Simulation summary

crystal  space group  system  observed  theory  remark  result
KSrHfBiO6  F-43m  -  -  PBE  -  density 6.963 g/cm³; mean distance to the nearest neighbour 2.248 Å; lattice constant a 8.349 Å; mean distance from the Hf site to its 6 nearest neighbours 2.067 Å
Ni2Ag3  P-3m1  -  -  PET-OMat-S (machine-learned potential)  -  energy of formation 0.3 eV per atom
SiC3  P-4m2  +1.5% biaxial strain in the (001) plane  -  PBEsol  -  energy relative to the unstrained cell 6.367 meV/atom; mean in-plane stress, positive in tension 8.808 GPa
NbW6MoPt4  Pm  -  -  PBEsol  -  density of states within about 0.4 eV of the Fermi level 0.706 states/eV per atom
PbGe5C2  P3m1  -  -  LDA  doubtful: it includes the strain energy of another functional's geometry  energy of formation 0.6 eV per atom
chalcopyrite CGSe  -  -  volume 21.76 Å³/atom (293 K, diffraction)  PBE+D3  -  volume 22 Å³ per atom
siderite (FeCO3)  R-3c  +0.8% biaxial strain in the (0001) plane  unstrained FeCO3 (R-3c): density 3.84 g/cm³ (given as specific gravity); unstrained FeCO3 (calcite type, R-3c): a = 4.691, c = 15.379 Å  PBEsol  -  lattice constant a 4.712 Å; lattice constant c 14.74 Å; density 4.071 g/cm³; mean distance to the nearest neighbour 1.459 Å; shortest distance from Fe to its first shell of neighbours 2.118 Å; longest distance from Fe to its first shell of neighbours 2.118 Å
SrBaRhO4  I4mm  +2.4% biaxial strain in the (001) plane  -  r2SCAN  doubtful  net moment 0.2 μB per atom
Cd2Sc2AlGaO8  Pm  -  -  PBEsol  -  energy of formation -2.5 eV per atom
CsPbBr3  I4/mcm  -  -  PBE+D3(BJ)  -  calculated band gap 1.7 eV
Ca2WMoO8  C2  [010] axis strained uniaxially by -3.6%  -  r2SCAN  -  calculated band gap 3.5 eV
RbPbI2Br  P4/mmm  external pressure of 1 GPa  -  PBE+D3  -  mean electron mass 0.12 electron masses
BaGeCO  R3m  -  -  r2SCAN  -  density of states within about 0.2 eV of the Fermi level 1.242 states/eV per atom; mean Fermi velocity 1.508 10⁵ m/s
α-Bi2SeO5  -  (100) plane strained biaxially by -3%  -  LDA  -  calculated smallest direct gap 2.760 eV
Sn3CdO4  C2/m  -  -  rev-vdW-DF2  -  volume 17 Å³ per atom
Sc2Te3 (scandium sesquitelluride)  -  sheet, -2% uniaxial strain along the shortest lattice vector  -  HSE06  -  electron affinity 4.5 eV
MoP (molybdenum monophosphide)  P6_3/mmc  -  -  PBE  -  density of states within about 0.2 eV of the Fermi level 0.445 states/eV per atom; mean Fermi velocity 5.805 10⁵ m/s
WMo2ReSe8  P-6m2  (0001) plane strained biaxially by -1%  -  PBE+D3(BJ)  -  net moment 0.0 μB per atom
ZnSnO3 (zinc tin trioxide)  R32  (0001) plane strained biaxially by +1%  -  MACE-MPA-0 (machine-learned potential)  -  volume 12 Å³ per atom
SnGeSi2O8  C2  (100) plane strained biaxially by -2.4%  -  PBE  doubtful  hole mass (harmonic mean over directions) 3.362 m_e
Zn2SeTe  Pmn2_1  -  -  MACE-MPA-0 (machine-learned potential)  -  energy relative to the P3m1 order -3.446 meV/atom
Pb2PTaO6  Amm2  -  -  PBEsol  -  lowest optical phonon at the zone centre (negative if imaginary) -184.9 cm⁻¹
NbMnSi  P-62m  -  volume 14.07 Å³/atom (diffraction)  PET-OMat-S (machine-learned potential)  -  volume 14 Å³ per atom
K3NaCr2O8  P-3m1  -  -  HSE06  -  calculated band gap 4.4 eV